Simulation summary

When Cu2VS4 (P-42m) (+2.4% biaxial strain in the (001) plane) is calculated with r²SCAN+D3(BJ), the strain perpendicular to the (001) plane is -2.403 %. When Ca2AgO6I (R3) (+4.5% uniaxial strain along [1-100]) is calculated with r²SCAN-L, the calculated band gap Eg is 1.34 eV. We ran SevenNet-l3i5 (machine-learned potential) on Mg2CdZnSe4 (R3m) and found that its formation energy per atom is -0.94 eV/atom. When CuCNTe (R3m) is calculated with DFT (PBEsol) (remark: doubtful: two programs disagree under PBEsol), the αV/3 (300 K) is 7.154 ×10⁻⁶ K⁻¹ and the CTE ∥ c at 300 K is -6.356 ×10⁻⁶ K⁻¹. We ran vdW-DF3-opt2 on tetragonal Cu2Rh3Al5 (P4/mmm) (remark: doubtful: it includes the strain energy of another functional's geometry) and found that its formation energy per atom is -0.73 eV/atom. When Sr4BaS5 (I4/mmm) is calculated with HSE06 hybrid DFT, the calculated band gap Eg is 3.32 eV. When Sn2Ge3C (Cm) is calculated with DFT (PBEsol), the calculated band gap Eg is 0.00 eV. As measured, unstrained Cu2HgSnS4 (I-42m) has an optical gap of 0.9 eV (at an unstated temperature). We ran DFT (PBEsol) on stannite Cu2HgSnS4 (uniaxially strained by -1.6% along [100]) and found that its calculated band gap Eg is 0.00 eV. We ran HSE12s on tetragonal LaCuP (I41md) (constrained to the LaRhP lattice) and found that its calculated band gap Eg is 0.00 eV. When tetragonal YScAs2O8 (I-4m2) is calculated with HSE06+BSE, the binding energy E_bind of the lowest momentum-direct exciton is 0.952 eV and the refractive index at λ = 589 nm from the Bethe–Salpeter equation is 1.930. When cubic Pd2Al3Sn (Pn-3m) is calculated with r2SCAN meta-GGA, the formation energy per atom is -0.55 eV/atom. When CdCN2 (R-3m) (+0.5% biaxial strain in the (0001) plane) is calculated with HSE06 hybrid DFT, the calculated band gap Eg is 3.63 eV. When trigonal TiPt2S2Se4 (P3m1) (at 1 GPa) is calculated with r²SCAN+D3(BJ), the cell volume per atom is 20.3 Å3/atom. We ran DFT-LDA on monoclinic CaHfF6 (C2/m) and found that its cell volume per atom is 18.2 Å3/atom. When YNiAuZn (R3m) (+1.5% biaxial strain in the (0001) plane) is calculated with r²SCAN+SOC, the cell volume per atom is 18.5 Å3/atom. We ran r²SCAN-L on rhombohedral Hf2ZrC2 (R-3m) and found that its near-Fermi-level density of states (DOS, window half-width ≈ 0.2 eV) is 0.502 states/eV per atom. We ran DFT (PBEsol) on Au7Cu (Fm-3m) and found that its cell volume per atom is 16.4 Å3/atom. When Au3Cu (Pm-3m) is measured, a = 3.985 Å (cP4). We ran r2SCAN meta-GGA on cubic Au3Cu (Pm-3m) and found that its unit-cell parameter a is 4.011 Å, its mass per unit volume is 16.84 g/cm^3, its average nearest-neighbor distance ⟨dNN⟩ is 2.836 Å, its d_min(Au–first shell) is 2.836 Å and its longest Au bond length in the first coordination shell is 2.836 Å. We ran rVV10 on orthorhombic AuS2Cl (C2221) (remark: without LO-TO splitting) and found that its highest optical phonon frequency at Γ is 605 cm-1. We ran vdW-DF3-opt1 on tetragonal HfIr (P4/mmm) (constrained to the NbIr lattice) and found that its calculated band gap Eg is 0.00 eV. We ran PET-OMAD-S+D3(BJ) (machine-learned potential) on cubic RhAsSe (P213) and found that its cell volume per atom is 16.8 Å3/atom. We ran r2SCAN meta-GGA on tetragonal Na2CsNbO4 (I-42m) (-2% (001) biaxial strain) and found that its static k value is 6.1. When Hf7ZrAl4 (Cm) is calculated with r2SCAN meta-GGA, the cell volume per atom is 20.3 Å3/atom. We ran BEEF-vdW on wurtzite GaN (P63mc) (+3% biaxial strain in the (11-20) plane, other dimensions held) and found that its strain energy is 25.07 meV atom⁻¹ and its mean in-plane stress σ∥ (positive = tensile) is 10.78 GPa. When NaBiW2O8 (I-4) is calculated with DFT (PBEsol), the cell volume per atom is 13.1 Å3/atom. We ran MACE-MPA-0+D3(BJ) (machine-learned potential) on monoclinic Zr2TiS3H3Br3 (Cm) and found that its formation energy per atom is -1.26 eV/atom. We ran r2SCAN meta-GGA on rhombohedral K2H6PbO6 (R-3) and found that its formation energy per atom is -1.27 eV/atom. We ran DFT (PBEsol) on tetragonal KCl2F (P4/mmm) and found that its calculated band gap Eg is 2.17 eV. Experiment gives TiO2 (phase not stated) a band gap of 3.1 eV (approximate). We ran HSE06 hybrid DFT on orthorhombic TiO2 (Pna21) and found that its calculated band gap Eg is 4.96 eV. We ran DFT (PBEsol) on orthorhombic NaAuO2 (Cmcm) and found that its lowest optical phonon frequency at Γ (imaginary shown as negative) is 70.11 cm-1, its average lattice thermal conductivity at 300 K is 4.808 W/mK and its mean phonon thermal conductivity κph at 300 K, excluding phonon-isotope scattering is 4.814 W/mK. When L12 TiPd3 (Pm-3m) (+3% uniaxial strain along [111]) is calculated with r2SCAN meta-GGA, the lowest optical phonon frequency at Γ (imaginary shown as negative) is 110.2 cm-1. We ran PET-OMat-S+D3(BJ) (machine-learned potential) on triclinic ordered InI0.5Br0.5 (P-1) and found that its lowest optical phonon frequency at Γ (imaginary shown as negative) is 15.77 cm-1.